DFT results

## ordered Ge₀.₆₂₅Si₀.₃₇₅ (P3m1), -1% uniaxial strain parallel to [112̄0]
PW91 results
calculated E_gap: 0.20 eV

## defect chalcopyrite CdGa₂S₄
PET-OMAD-S (machine-learned potential) results
volume: 22.2 Å3/atom
lab value: volume 22.37 Å³/atom (diffraction)